We ran HSE06 on cubic TaV$_{3}$C$_{4}$ (#221) and found that its mean atomic volume is 9.4 Å3/atom.
When monoclinic Au$_{2}$Al$_{2}$SSe$_{3}$ (#5) is calculated with rSCAN, the mean atomic volume is 23.5 Å3/atom.
We ran MS0 on monoclinic Ta$_{3}$Mo$_{2}$WB$_{6}$ (#5) and found that its mean atomic volume is 10.6 Å3/atom.
We ran HSE06 on tetragonal BeZn$_{3}$O$_{4}$ (#121) and found that its mean atomic volume is 10.4 Å3/atom.
We ran r2SCAN on Ta3Nb5Au2 (Amm2) (at 2 GPa) and found that its mean atomic volume is 17.6 Å3/atom.
We ran PBEsol on GaAl3N4 (P-43m) (+1.5% biaxial strain in the (111) plane) and found that its mean atomic volume is 11.0 Å3/atom.
When SrPdRuGe2 (I-4m2) is calculated with PBEsol, the mean atomic volume is 18.8 Å3/atom.
We ran r2SCAN on rhombohedral MgSiF$_{6}$ (#148) and found that its mean atomic volume is 11.2 Å3/atom.
We ran PBEsol on MgHfNi2 (Immm) and found that its mean atomic volume is 14.5 Å3/atom.
When rhombohedral InGa$_{4}$P$_{4}$Sb (#160) is calculated with PET-MAD-S 1.6 (machine-learned potential), the mean atomic volume is 22.9 Å3/atom.
We ran PBEsol on tetragonal Mg$_{2}$YIr$_{2}$ (#139) and found that its mean atomic volume is 19.2 Å3/atom.
When orthorhombic Be$_{4}$SO$_{3}$ (#38) ((001) plane strained biaxially by -1%) is calculated with PBEsol, the mean atomic volume is 8.7 Å3/atom.
When rhombohedral Sc$_{3}$In$_{3}$ZrSe$_{8}$ (#166) is calculated with PET-OMAD-S+D3(BJ) (machine-learned potential), the mean atomic volume is 23.8 Å3/atom.
When rhombohedral Al$_{5}$NP$_{4}$ (#160) is calculated with PBEsol, the mean atomic volume is 18.3 Å3/atom.
We ran PET-OMat-S+D3(BJ) (machine-learned potential) on rhombohedral Cs$_{4}$BeSb$_{2}$ (#166) and found that its mean atomic volume is 49.1 Å3/atom.
When tetragonal BaLaPd$_{2}$ (#123) is calculated with PBEsol, the mean atomic volume is 25.7 Å3/atom.
When orthorhombic Pb$_{3}$GeSn$_{2}$S$_{2}$Se$_{4}$ (#38) is calculated with SevenNet-0 (machine-learned potential), the mean atomic volume is 27.6 Å3/atom.
When orthorhombic MnTe (#36) ((100) plane strained biaxially by +2.4%) is calculated with PBEsol, the mean atomic volume is 29.6 Å3/atom. Measurements on unstrained MnTe (P63/mmc) find a volume of 25.08 Å³/atom (diffraction).
When K4SiCN4 (C2/m) is calculated with PET-OMat-S (machine-learned potential), the mean atomic volume is 21.0 Å3/atom.
When tetragonal SrMgO$_{2}$ (#129) is calculated with HSE06, the mean atomic volume is 13.7 Å3/atom.
We ran PBE0 on orthorhombic Rb$_{2}$PdS$_{2}$ (#71) and found that its mean atomic volume is 26.6 Å3/atom.
When hexagonal Nb$_{4}$GeSiN$_{2}$ (#187) is calculated with LDA, the mean atomic volume is 13.5 Å3/atom.
We ran MACE-MPA-0 (machine-learned potential) on BeTe (F-43m) (+1.5% uniaxial strain along [001]) and found that its mean atomic volume is 23.3 Å3/atom.
We ran r2SCAN on monoclinic Al$_{2}$B$_{2}$As$_{3}$P (#6) and found that its mean atomic volume is 17.4 Å3/atom.